KNaTa2O6 in #123 was studied in DFT-PBEsol, where its bulk modulus B equals 205 GPa. Within DFT-PBEsol, ordered CaCl0.4Br1.6 in #85 is found to have a bulk modulus B of 33 GPa. As measured, WB2 (P63/mmc) has a bulk modulus of 349 GPa (powder, ultrasonic). Within PET-OMat-S (machine-learned potential), AlB2-type WB2 in #191 is found to have a bulk modulus B of 266 GPa. Nb5C6 in #193 was studied in PET-OMat-S (machine-learned potential), where its bulk modulus B equals 235 GPa. Within DFT-r2SCAN, Pt2Si in #225 is found to have a bulk modulus B of 230 GPa. Within PET-MAD-S 1.6 (machine-learned potential), TaSiC2 in #186 is found to have a bulk modulus B of 206 GPa. Within PET-OMAD-S (machine-learned potential), Cs2TiBrI5 in #107 is found to have a bulk modulus B of 12 GPa. Experimentally, Se (P3121) has a bulk modulus of 7.9 GPa (hexagonal, piston displacement). Within optB88-vdW, trigonal Se in P3121 (remark: doubtful: it relaxed to a cell whose proportions differ from the given one's by over 8%) is found to have a bulk modulus B of 24 GPa. Mg2C2O3Se3 in #5 was studied in DFT-PBE, where its bulk modulus B equals 30 GPa. Within DFT-PBE, InAlN2 in R3m is found to have a bulk modulus B of 150 GPa. Within SevenNet-l3i5 (machine-learned potential), K2TaNbO6 in #123 is found to have a bulk modulus B of 180 GPa. Within DFT-r2SCAN, TiNbC2 in #123 is found to have a bulk modulus B of 290 GPa. In the lab, unstrained ZnSiP2 (I-42d) shows a bulk modulus of 97.5 GPa (powder). ZnSiP2 in #122 (constrained to the ZnGeP2 lattice) was studied in DFT-r2SCAN, where its bulk modulus B equals 74 GPa. AuCuSn8 in #21 was studied in SevenNet-l3i5 (machine-learned potential), where its bulk modulus B equals 48 GPa. Cd6S2Se3Te in P3m1 was studied in PET-MAD-S 1.6 (machine-learned potential), where its bulk modulus B equals 49 GPa. TiNiAl2 in Pmc21 was studied in PET-OMat-S (machine-learned potential), where its bulk modulus B equals 121 GPa. GaYN2 in #156 was studied in DFT-PBE, where its bulk modulus B equals 118 GPa. Within SevenNet-l3i5 (machine-learned potential), ScGaAl2O6 in #146 is found to have a bulk modulus B of 200 GPa. ZrZnSi in P-62m was studied in MACE-MPA-0 (machine-learned potential), where its bulk modulus B equals 116 GPa. LaRu3Pb2 in #191 was studied in SevenNet-l3i5 (machine-learned potential), where its bulk modulus B equals 127 GPa. Within DFT-PBEsol, Na3SbS4 in #217 is found to have a bulk modulus B of 25 GPa. Within MACE-MPA-0 (machine-learned potential), ordered Sn0.4Si0.6C in #160 is found to have a bulk modulus B of 100 GPa. ordered Ta0.5Nb0.5N in #123 was studied in DFT-PBE, where its bulk modulus B equals 320 GPa. ScInN2 in P4/mmm was studied in DFT-PBEsol, where its bulk modulus B equals 194 GPa.